First-principles data

Q: What does PW91 give for TiNbO4 in I-4m2 (biaxially strained by +1.6% in the (001) plane)?
A: The density of states within about 0.2 eV of the Fermi energy is 0.574 states/eV per atom, the spin polarisation near the Fermi level is 65.40 % and the maximum site-projected spin moment is 0.390 μ_B.

Q: What does DFT (PBEsol) give for SiSn in Pmma?
A: The mean atomic volume is 26.7 Å³/atom.

Q: What does DFT (PBE) give for ordered TiSi0.625Ge0.375 in C2/m (biaxially strained by -1% in the (100) plane) (remark: doubtful: the average over energy may be far from the value at the Fermi level itself, and can even change the other way)?
A: The density of states within about 0.4 eV of the Fermi energy is 0.574 states/eV per atom.

Q: What does rigid-ion Morse (force field) give for cubic SrTiO3 in Pm-3m (-0.8% uniaxial strain along [110])?
A: The mean atomic volume is 12.0 Å³/atom.
Experiment gives unstrained SrTiO3 (Pm-3m) a volume of 11.91 Å³/atom (diffraction).

Q: What does DFT (PBE) give for orthorhombic nickel monogermanide in Pnma (uniaxial [010] strain of +2%, laterally clamped)?
A: The ⟨dNN⟩ is 2.365 angstrom, the shortest bond length from Ni to its first coordination sphere is 2.365 angstrom and the longest Ni bond length in the first coordination shell is 2.859 angstrom.

Q: What does PBE+D3(BJ) give for AlB7N8 in Cmm2 (uniaxial strain ε = -1% along [001]) (remark: doubtful)?
A: The electron effective mass is 0.77 m_e.

Q: What does PBE+D3(BJ) give for B1 cadmium(II) telluride (biaxially strained by -1.5% in the (001) plane)?
A: The calculated VBM–CBM gap is 0.00 eV.
In experiments on unstrained CdTe (sphalerite, F-43m), the band gap is 1.5 eV (at Γ).

Task: estimate the SevenNet-0 (machine-learned potential) result for CuZnO2 in P-4m2 (remark: without LO-TO splitting).
Answer: ω_max(Γ) 451 cm⁻¹

Task: estimate the PW91 result for TiCrSb2 in P-3m1 (remark: doubtful).
Answer: net spin moment 0.53 μB per atom

Task: estimate the r2SCAN meta-GGA result for ordered Mg0.75Zn0.25O in Pm-3m.
Answer: bulk modulus K 176 GPa

Task: estimate the DFT-LDA result for ordered Hf0.5Ti0.5Si in P21/m (uniaxial strain ε = -1% along [010]).
Answer: mean atomic volume 15.3 Å³/atom

Task: estimate the EAM (force field) result for CoNi2Cu in R3m (uniaxial strain ε = -1.2% along [11-20]).
Answer: mean atomic volume 11.1 Å³/atom

Task: estimate the Stillinger-Weber (force field) result for Cd3Hg3S4Se2 in Cm.
Answer: mean atomic volume 25.9 Å³/atom

Q: What does r2SCAN meta-GGA give for Li2HfTa in Pmm2?
A: The density of states within about 0.2 eV of the Fermi energy is 0.591 states/eV per atom and the average vF is 4.813 10⁵ m/s.

Task: estimate the PBE+D3(BJ) result for ZrNCl in R-3m (remark: without LO-TO splitting).
Answer: ω_max(Γ) 608 cm⁻¹
In the lab, ZrNCl (R-3m) shows a highest zone-centre phonon of 605 cm⁻¹ (Raman scattering).

Task: estimate the HSEsol result for ordered Zr0.25Ti0.75O2 in Cm ((100) biaxial strain, ε∥ = +2.4%, ε⊥ = 0).
Answer: calculated VBM–CBM gap 4.19 eV